[r2SCAN] Fe2GaC (space group P63/mmc) (remark: not the ground state): volume per atom = 10.6 Å^3/atom
[PET-OMat-S (machine-learned potential)] Cr3Si-type Nb3Si, under biaxial strain of +1.2% in the (111) plane: volume per atom = 17.1 Å^3/atom [measured: unstrained Nb3Si (Pm-3m): volume = 18.79 Å³/atom (diffraction)]